DFT results

* Cu$_{2}$NiTeO$_{6}$ [I2$_{1}$2$_{1}$2$_{1}$]: r²SCAN+U cell volume per atom 10.9 Å³ per atom
* SrGe$_{2}$O$_{5}$ [Pbam]: r2SCAN cell volume per atom 11.6 Å³ per atom
* SnSe2 [Fdd2]: HSE06+D3 cell volume per atom 32.3 Å³ per atom; vs measured: SnSe2 (P-3m1): volume 25.64 Å³/atom (diffraction)
* CuBe2GaS4 [I-4]: r2SCAN cell volume per atom 16.3 Å³ per atom
* Lu$_{2}$(CN$_{2}$)$_{3}$ [R32]: HSE06 cell volume per atom 15.4 Å³ per atom; vs measured: volume 15.16 Å³/atom (293 K, diffraction)
* Sc$_{2}$Ni$_{12}$P$_{7}$ [P$\bar{6}$]: PBEsol cell volume per atom 11.6 Å³ per atom; vs measured: volume 12.03 Å³/atom (diffraction)
* Rh$_{4}$Zn$_{3}$Sn [P4/mmm]: r2SCAN cell volume per atom 14.1 Å³ per atom
* Zr$_{4}$CoAg [P4/mmm]: r2SCAN cell volume per atom 20.0 Å³ per atom